Calculated properties

Formula & Symmetry & Case & Theory & Remark & Result & lab value \\
\hline
NaRb$_{2}$S$_{9}$Ta$_{3}$ & P-3m1, No. 164 & - & DFT-r2SCAN & - & E$_{form}$ -1.13 eV/atom & - \\
scheelite O$_{4}$SrW & - & -3.6% biaxial (110) strain at constant perpendicular cell length & DFT-PBEsol & - & calculated smallest direct gap 4.291 eV & - \\
AlB$_{2}$ & P6/mmm, No. 191 & ε = +2% along [1-100], all other strain components zero & HSE12 & - & density of states within about 0.2 eV of the Fermi energy 0.100 states/eV per atom; elastic strain energy 6.415 meV per atom; σ (uniaxial, tension positive) 12.27 GPa & - \\
CsCl-type CdLa & Pm-3m, No. 221 & - & DFT-PBEsol & - & density of states within about 0.2 eV of the Fermi energy 1.274 states/eV per atom; average v$_{F}$ 3.259 10⁵ m/s; Hill shear modulus 18.64 GPa; modulus of elasticity (Hill average) 49.76 GPa; C11 58.72 GPa; C12 45.87 GPa & - \\
alpha-TeO2 & P41212 & - & DFT-HSE06 & doubtful: two programs disagree under PBEsol & average nearest-neighbor distance ⟨d$_{NN}$⟩ 1.870 Å & - \\
Au$_{3}$Ti & Pmmn, No. 59 & - & MACE-MPA-0 (machine-learned potential) & - & bulk modulus K 147 GPa & - \\
InPt$_{7}$ & Fm-3m, No. 225 & at the lattice parameters of Hg$_{7}$In & DFT-HSE06 & - & density of states within about 0.2 eV of the Fermi energy 1.732 states/eV per atom; C11 -55.67 GPa; C12 -24.66 GPa; C44 -26.48 GPa & - \\
C$_{4}$H$_{4}$GaI$_{3}$N$_{2}$ & P-1, No. 2 & pressure: 4 GPa & r2SCAN+D3(BJ) & - & a 6.691 Å; length of lattice vector b 8.761 Å; c lattice constant 8.763 Å; density 3.984 g cm⁻³; average nearest-neighbor distance ⟨d$_{NN}$⟩ 1.484 Å; shortest center-to-vertex distance in the N coordination polyhedron 1.328 Å & C4H4GaI3N2 (P-1): a = 7.149, b = 9.399, c = 9.517 Å (single crystal, 123 K, single-crystal X-ray diffraction, on the paper's own axes) \\